r2SCAN predicts that ordered Ba₀.₅Sr₀.₅Cl₂ (P4/mmm) has a mean atomic volume of 30.7 Å³ per atom. PBEsol predicts that La₃CdO₄ (Pm3̄m) has a mean atomic volume of 16.3 Å³ per atom. LDA predicts that Na₃AuS₂ (R32) has a mean atomic volume of 28.1 Å³ per atom. In experiments on Na3AuS2 (R-3c), the volume is 23.31 Å³/atom (diffraction). PBEsol gives MoCo₃Si₄ (R3) (under biaxial strain of +1% in the (0001) plane) a mean atomic volume of 11.8 Å³ per atom. PBEsol predicts that Fe2Pt2Pd5 (C2/m) (spins ferromagnetic) has a mean atomic volume of 14.1 Å³ per atom. SevenNet-l3i5 (machine-learned potential) gives BeCd₅S₆ (P3m1) a mean atomic volume of 24.2 Å³ per atom. HSE12s predicts that Ta₅Se₄ (I4/m) has a mean atomic volume of 18.3 Å³ per atom. PBEsol gives CaHfN₂ (P4/nmm) a mean atomic volume of 15.4 Å³ per atom. MACE-MPA-0 (machine-learned potential) gives IrCo2CuGa4 (R-3m) a mean atomic volume of 13.0 Å³ per atom. SevenNet-0+D3(BJ) (machine-learned potential) gives Li₂SnO₃ (Cmc2₁) a mean atomic volume of 12.0 Å³ per atom. r2SCAN predicts that SnPtNi₆ (P4/mmm) has a mean atomic volume of 12.2 Å³ per atom. BEEF-vdW gives In6GaAs6Sb (R3m) (+1.2% biaxial strain in the (0001) plane) a mean atomic volume of 30.9 Å³ per atom. r2SCAN gives Sc₆AsP₂Sb₃ (C2/m) (under biaxial strain of -1% in the (010) plane) a mean atomic volume of 21.9 Å³ per atom. rVV10 gives C₂H₆Zn (P2₁/c) (at 2 GPa) (remark: doubtful: it relaxed to a cell whose proportions differ from the given one's by over 8%) a mean atomic volume of 8.4 Å³ per atom. Measurements on C2H6Zn (P21/c) at ambient pressure find a volume of 10.61 Å³/atom (150 K, diffraction). r2SCAN gives YbPo (Fm3̄m) a mean atomic volume of 33.7 Å³ per atom. In experiments on YbPo (Fm-3m), the volume is 35.00 Å³/atom (diffraction). SevenNet-0 (machine-learned potential) predicts that PbInAsSe (R3m) has a mean atomic volume of 34.3 Å³ per atom. r2SCAN predicts that Cs₂ZnSi (Cmcm) (under biaxial strain of -2% in the (001) plane) has a mean atomic volume of 37.3 Å³ per atom. r2SCAN gives Al₄InGaP₄As₂ (Cm) a mean atomic volume of 22.0 Å³ per atom. PET-OMat-S (machine-learned potential) predicts that LaPb (I4₁/amd) has a mean atomic volume of 32.5 Å³ per atom. rev-vdW-DF2 gives PbSnS₂ (P4/mmm) a mean atomic volume of 26.7 Å³ per atom. HSE06+D3(BJ) gives C₉H₆FeO₈ (P1̄) (at 1.5 GPa) a mean atomic volume of 10.6 Å³ per atom. When C9H6FeO8 (P-1) at ambient pressure is measured, the volume is 11.81 Å³/atom (100 K, diffraction). r2SCAN+D3(BJ) gives YLuSi₂ (Amm2) a mean atomic volume of 20.5 Å³ per atom. r2SCAN gives CaLaScCu₆ (P6/mmm) a mean atomic volume of 18.3 Å³ per atom. r2SCAN gives AuSb₃O₆ (P2/m) a mean atomic volume of 15.2 Å³ per atom. r2SCAN gives Cd₂LuPt (Cmcm) a mean atomic volume of 21.1 Å³ per atom. HSE06+D3 predicts that Hf₃Br₂Cl₄ (P3m1) (under biaxial strain of -1.5% in the (0001) plane) has a mean atomic volume of 21.9 Å³ per atom. r2SCAN gives Sc₂Cu₂Ga (P4/mbm) (uniaxially strained by -1.2% along [110]) a mean atomic volume of 16.8 Å³ per atom. rVV10 predicts that O (P42/mnm) has a mean atomic volume of 17.5 Å³ per atom. rev-vdW-DF2 predicts that Tl2O (R-3m) (+0.75% uniaxial strain along [11-20]) has a mean atomic volume of 23.4 Å³ per atom. In experiments on unstrained Tl2O (R-3m), the volume is 22.51 Å³/atom (diffraction). r2SCAN gives C54 TiGe2 (Fddd) a mean atomic volume of 15.8 Å³ per atom. In the lab, it shows a volume of 15.97 Å³/atom (diffraction). PBEsol predicts that Sr₂Au₆In (Fm3̄m) has a mean atomic volume of 23.1 Å³ per atom. HSE06 predicts that ordered ZrMoSi₀.₂₅Ge₀.₇₅ (Pm) has a mean atomic volume of 17.1 Å³ per atom.